CoNiAl2 (space group P4/mmm) | MACE-MPA-0 (machine-learned potential) | enthalpy of formation: -0.63 eV/atom
V2HfTa2C5 (space group Imm2) | DFT-PBEsol (remark: doubtful: it includes the strain energy of another functional's geometry) | enthalpy of formation: -0.61 eV/atom
Ta2W2O11 (space group R-3m) | PBE+D3(BJ) | enthalpy of formation: -2.46 eV/atom
Al4PAs2Sb (space group Pmm2) | PBEsol+D3(BJ) | enthalpy of formation: -0.29 eV/atom
2H-tantalum disulphide (space group P63/mmc) | vdW-DF-cx | enthalpy of formation: -1.30 eV/atom [lab value: formation enthalpy -1.223 eV/atom (powder, Kubaschewski's thermochemical tables)]
ordered Hf0.8Zr0.2N (space group Immm) | optB88-vdW (remark: doubtful: it includes the strain energy of another functional's geometry) | enthalpy of formation: -2.04 eV/atom
Ag2AlInO4 (space group P-31m) | DFT-PBEsol | enthalpy of formation: -1.55 eV/atom
Ga6PN5 (space group Cm) | DFT-r2SCAN (remark: doubtful: it includes the strain energy of another functional's geometry) | enthalpy of formation: -0.45 eV/atom
ZrTi2VC2N2 (space group P2/m) | DFT-PBE | enthalpy of formation: -1.18 eV/atom
SnHf2SiO8 (space group P2) | RPBE (remark: doubtful: it includes the strain energy of another functional's geometry) | enthalpy of formation: -2.49 eV/atom
LiBeAs (space group P4/nmm) | vdW-DF-C09 (remark: doubtful: the cell isn't fully relaxed) | enthalpy of formation: -0.50 eV/atom
CsRbNaScF6 (space group F-43m) | SevenNet-l3i5+D3(BJ) (machine-learned potential) | enthalpy of formation: -3.43 eV/atom
ordered MnSi0.5Ge0.5 (space group P21) | DFT-PBEsol | enthalpy of formation: -0.35 eV/atom
rock-salt RbF (space group Fm-3m) | WC (remark: doubtful: it includes the strain energy of another functional's geometry) | enthalpy of formation: -2.66 eV/atom [lab value: formation enthalpy -132.8 kcal/mol (298 K)]
BiSbS2I2 (space group Pmc21), sheet, 1 layer | PBE+D3(BJ) | enthalpy of formation: -0.49 eV/atom
TaW2ZrSe5S3 (space group Pm) | r2SCAN+D3(BJ) | enthalpy of formation: -0.94 eV/atom